At the r2SCAN0 level, tetragonal RbLiWO₄ in I4̄ (-3.6% uniaxial strain along [001]) shows a calculated minimum direct band gap of 7.708 eV, an energy difference ΔE with respect to the unstrained lattice of 2.038 meV per atom and a σ_uniaxial (tensile > 0) of -1.071 GPa.
According to HSE06 hybrid DFT, tetragonal In₂GaAsSb₂ in P4̄m2 has a calculated minimum direct band gap of 0.252 eV.
At the HSE06 hybrid DFT level, tetragonal CsCd₄P₂As in P4/mmm shows a calculated minimum direct band gap of 1.111 eV and a mh* (harmonic average over directions) of 0.301 m₀.
At the DD-RSH-CAM level, Li2GeMoN4 in I-4 (-1% biaxial strain in the (001) plane) shows a calculated minimum direct band gap of 3.528 eV.
Experimentally, Ar (Fm-3m) at ambient pressure has a band gap of 14.2 eV (exciton series limit in absorption and reflection). At the GW (G0W0 from r2SCAN) level, hcp Ar in P6₃/mmc (at 8 GPa) shows a calculated minimum direct band gap of 13.65 eV.
At the HSE06+D3(BJ) level, orthorhombic GaCl in Cmcm (+1.6% uniaxial strain along [001]) (remark: doubtful: it relaxed to a cell whose proportions differ from the given one's by over 8%) shows a calculated minimum direct band gap of 1.429 eV, an energy difference ΔE with respect to the unstrained lattice of 1.424 meV per atom and a σ_uniaxial (tensile > 0) of 1.153 GPa.
As measured, Ta2O5 (Amm2) has a band gap of 4.0 eV (powder, diffuse reflectance). At the DD-r2SCANH level, orthorhombic Ta₂O₅ in Pmmn shows a calculated minimum direct band gap of 5.220 eV.
At the HSE06 hybrid DFT level, monoclinic Sr₂CaSnTe₂Se₂ in P2/m (+1.2% shear strain between [001] and [010]) shows a calculated minimum direct band gap of 2.325 eV.
Measurements on HfO2 (P21/c) find a smallest direct gap of 5.61 eV (monoclinic, powder, 300 K, diffuse reflectance). At the GGA-PBEsol level, m-HfO₂ shows a calculated minimum direct band gap of 4.039 eV.
According to AM05, RbAgPbF6 in P312 (on the lattice of CsAgPbF6) has a calculated minimum direct band gap of 1.013 eV.
At the r2SCAN+D3(BJ) level, BaTiF6 in Cmme (on the lattice of BaZrF6) shows a calculated minimum direct band gap of 4.398 eV.
In experiments on unstrained TeO2 (alpha-TeO2 (paratellurite), P41212), the smallest direct gap is 3.79 eV (powder, diffuse reflectance spectroscopy). According to HSE12s+SOC, paratellurite (TeO₂) (-1.2% uniaxial strain along [100]) has a calculated minimum direct band gap of 4.233 eV.